Calculated properties

| crystal | symmetry | system | observed | method | remark | result |
|---|---|---|---|---|---|---|
| Cs2Ni3S4 | Fmmm, no. 69 | neutral S self-interstitial (S(i)), 36 atoms per supercell | - | hybrid DFT (HSE06) | - | calculated maximum gap around the Fermi energy 2.371 eV; calculated electronic gap between occupied and empty levels 2.371 eV |
| Mg2ZnS2Se | Cmc2_1, no. 36 | - | - | rMS-RPBEl | - | calculated maximum gap around the Fermi energy 3.309 eV; calculated electronic gap between occupied and empty levels 3.309 eV |
| rhombohedral LaGaO3 | - | Eu substitutional on La (Eu(La)), sublattice concentration 1/8 | undoped LaGaO3 (Pnma): band gap = 4.4 eV | DD-RSH-CAM | doubtful | calculated maximum gap around the Fermi energy 6.805 eV |
| SrHfO3 | Cmcm, no. 63 | Y substitutional on Sr (Y(Sr)) (8-fold site), sublattice concentration 1/8 | undoped SrHfO3 (cubic perovskite, Pm-3m): band gap = 6.1 eV | hybrid DFT (HSE06) | doubtful: the k-mesh, or the interpolation on it, may be too coarse | calculated maximum gap around the Fermi energy 5.509 eV |
| MgBeCd2Te4 | P1, no. 1 | As substitutional on Te (As(Te)) (site 1 of 4), sublattice concentration 1/16 | - | mBEEF | - | calculated maximum gap around the Fermi energy 1.842 eV; calculated electronic gap between occupied and empty levels 0.000 eV |
| HfTi3O8 | Cm, no. 8 | neutral Ti vacancy defect (Vac(Ti)) (site 2 of 3), 36 atoms per supercell | - | hybrid DFT (HSE06) | - | calculated maximum gap around the Fermi energy 1.976 eV; calculated electronic gap between occupied and empty levels 1.976 eV; total spin magnetic moment of the cell 4 Bohr magnetons; largest single-site spin moment (m_max) 0.795 Bohr magnetons |
| La2Ti2O7 | C2/m, no. 12 | - | La2Ti2O7 (monoclinic perovskite, P21): band gap = 3.8 eV | DFT (PBEsol) | - | calculated maximum gap around the Fermi energy 4.077 eV; calculated electronic gap between occupied and empty levels 4.077 eV |
| MgBi2O6 | P4_2/mnm, no. 136 | Ti substitutional on Bi (Ti(Bi)), sublattice concentration 1/8 | undoped MgBi2O6 (P42/mnm): band gap = 1.8 eV (powder, optical band gap) | TM | - | calculated maximum gap around the Fermi energy 0.226 eV; calculated electronic gap between occupied and empty levels 0.000 eV |
| MoI3 | Pmmn, no. 59 | - | - | RS-DDH | - | calculated maximum gap around the Fermi energy 2.404 eV; calculated electronic gap between occupied and empty levels 2.404 eV; largest single-site spin moment (m_max) 2.221 Bohr magnetons |
| Cd2HgZnTe4 | P-42m | - | - | M06 | - | calculated maximum gap around the Fermi energy 1.566 eV; calculated electronic gap between occupied and empty levels 1.566 eV |
| AgC4N3 | Ima2, no. 46 | As substitutional on C (As(C)) (site 3 of 3), sublattice concentration 1/32 | - | r²SCAN+D3(BJ) | - | calculated maximum gap around the Fermi energy 1.417 eV; calculated electronic gap between occupied and empty levels 0.556 eV |
| MgZn7O8 | R3m, no. 160 | neutral O vacancy defect (Vac(O)) (site 2 of 8), 48 atoms per supercell | - | hybrid DFT (HSE06) | - | calculated maximum gap around the Fermi energy 1.884 eV; calculated electronic gap between occupied and empty levels 1.884 eV |
| Ga3Al2B3P8 | P222 | neutral B vacancy (site 3 of 3), 32-atom cell | - | MGGAC | - | calculated maximum gap around the Fermi energy 0.782 eV; calculated electronic gap between occupied and empty levels 0.000 eV |
| Zn2SiO4-V | Imma, no. 74 | - | Zn2SiO4 (willemite, R-3): band gap = 5.4 eV | hybrid DFT (HSE06) | - | calculated maximum gap around the Fermi energy 4.222 eV; calculated electronic gap between occupied and empty levels 4.222 eV |
| Cu3VS3Se | R3m | Cl substituting for S, 1 in 12 | - | PBE0 | - | calculated maximum gap around the Fermi energy 2.352 eV; calculated electronic gap between occupied and empty levels 2.352 eV; total spin magnetic moment of the cell 1 Bohr magnetons; largest single-site spin moment (m_max) 1.028 Bohr magnetons |
| InGaAl6N8 | P3m1 | - | - | hybrid DFT (HSE06) | - | calculated maximum gap around the Fermi energy 2.315 eV; calculated electronic gap between occupied and empty levels 2.315 eV |
| PbCO2Cl | C2/m, no. 12 | - | - | hybrid DFT (HSE06) | - | calculated maximum gap around the Fermi energy 4.491 eV; calculated electronic gap between occupied and empty levels 4.491 eV |
| Y6UO12 | R-3, no. 148 | S substitutional on O (S(O)) (4-fold site), sublattice concentration 1/24 | - | hybrid DFT (HSE06) | - | calculated maximum gap around the Fermi energy 2.715 eV; calculated electronic gap between occupied and empty levels 2.715 eV |
| CsCaMnCl6 | C2, no. 5 | O substitutional on Cl (O(Cl)) (site 1 of 3), sublattice concentration 1/18 | - | DFT (PBEsol) | doubtful | calculated maximum gap around the Fermi energy 0.791 eV |
| PH4I | P4/nmm, no. 129 | Mo substitutional on P (Mo(P)), sublattice concentration 1/8 | - | SCAN+rVV10 | - | calculated maximum gap around the Fermi energy 1.709 eV; calculated electronic gap between occupied and empty levels 1.709 eV |
| Hg2OCl | P-1, no. 2 | N substitutional on O (N(O)), sublattice concentration 1/8 | - | HISS | - | calculated maximum gap around the Fermi energy 3.014 eV; calculated electronic gap between occupied and empty levels 3.014 eV; total spin magnetic moment of the cell 1 Bohr magnetons; largest single-site spin moment (m_max) 0.793 Bohr magnetons |
| La3MoO6 | R-3, no. 148 | - | - | CAM-B3LYP | not the ground state | calculated maximum gap around the Fermi energy 5.732 eV; calculated electronic gap between occupied and empty levels 5.732 eV; largest single-site spin moment (m_max) 2.071 Bohr magnetons |
| B1 ZnO | - | Ag substitutional on Zn (Ag(Zn)), sublattice concentration 1/16 | undoped ZnO (phase not stated): band gap = 3.4 eV (bulk, experimental value) | hybrid DFT (HSE06) | doubtful: a hybrid seldom loses a moment, so this one has probably kept a false state from its start | calculated maximum gap around the Fermi energy 1.389 eV; calculated electronic gap between occupied and empty levels 0.000 eV; total spin magnetic moment of the cell 0.000 Bohr magnetons; largest single-site spin moment (m_max) 0.000 Bohr magnetons |
| BSF | P2_1/m, no. 11 | - | - | TASK | - | calculated maximum gap around the Fermi energy 3.708 eV; calculated electronic gap between occupied and empty levels 3.708 eV |